First-principles data

When orthorhombic CaMgSnPBr3 (#47) is calculated with MACE-MPA-0 (machine-learned potential), the Debye temperature from elastic constants is 231.1 K.
We ran PBEsol on rhombohedral intermetallic PdFe (#166) and found that its magnetic moment is 1.64 μB/atom. Experiment gives Fe0.5Pd0.5 (alloy, Fm-3m) a saturation moment per atom of 1.604 μB.
We ran r2SCAN on orthorhombic zirconium titanium silicide (ZrTiSi4) (#22) and found that its DOS within ~0.4 eV of EF is 0.336 states/eV per atom.
We ran MACE-MPA-0 (machine-learned potential) on the (010) surface plane of monoclinic GeSiO4 (#14) (8.7 Å thick film) and found that its surface energy per unit area is 0.95 J/m2.
When orthorhombic CsRbNa4B2O6 (#25) is calculated with HSEsol, the computed bandgap is 4.60 eV.
We ran GLLB-SC on cristobalite-type BAsO4 (I-4) and found that its computed width of the largest electronic gap close to EF is 7.173 eV and its computed HOMO-LUMO gap is 7.173 eV.
When antimony substituting for germanium (SbGe) in cubic Si3GeC4 (#215) (1 out of 4) is calculated with PBEsol+D3(BJ), the computed width of the largest electronic gap close to EF is 1.515 eV and the computed HOMO-LUMO gap is 0.000 eV.
When the (010) surface plane of monoclinic Si3Ge (#9) (10.1 Å film with H-terminated surfaces) is calculated with PBE, the VBM depth below vacuum is 4.22 eV.